First-principles data

optB88-vdW gives brannerite-type zinc metavanadate (-2.4% (001) biaxial strain) a calculated smallest direct gap of 2.325 eV. In the lab, unstrained ZnV2O6 (C2/m) shows a smallest direct gap of 2.6 eV (powder, diffuse reflectance).

GW (G0W0@PBE) predicts that hexagonal lithium scandium oxide (space group P-6m2, No. 187) has a calculated smallest direct gap of 5.321 eV.

GW (G0W0@PBE) gives tetragonal ordered Mg0.5Zn0.5Cl2 (space group P-4m2, No. 115) a calculated smallest direct gap of 6.729 eV.

HSE06@PBE gives an ultrathin sheet of ordered In0.5Ga0.5S a calculated smallest direct gap of 3.075 eV.